## hexagonal-diamond Ge (space group P63/mmc)
HSE03 results
calculated smallest direct gap: 0.270 eV

## Mo$_{2}$S$_{3}$Te (space group #8), 2D slab, 1 layer
PBE+D3(BJ) results
ionization energy: 5.32 eV

## Bi$_{3}$SbPO$_{4}$Cl (space group #8)
MACE-MPA-0 (machine-learned potential) results
bulk modulus: 32 GPa

## HfTiC$_{2}$ (110) (space group #123), 8.9 Å film
LDA (VWN) results
remark: doubtful: it includes the strain energy of another functional's geometry
surface energy: 2.02 J/m2

## Bi$_{8}$TeSe$_{5}$ (space group #10)
hybrid DFT (HSE06) results
remark: doubtful: it includes the strain energy of another functional's geometry
energy of mixing from Bi4Te3 and Bi4Se3 in the R-3m structure: 15.18 meV/atom

## AlGaZnO$_{4}$ (space group #74)
DFT-LDA results
calculated widest gap near the Fermi level: 3.244 eV
calculated gap between filled and empty levels: 3.244 eV

## hübnerite (manganese(II) tungstate), (001) face, 10.0 Å film
DFT (PBE) results
electron affinity: 4.14 eV

## MgTe (space group F-43m)
PET-OMAD-S+D3(BJ) (machine-learned potential) results
volume: 32.0 Å³/atom
observed: MgTe (P63mc): volume 33.00 Å³/atom (diffraction)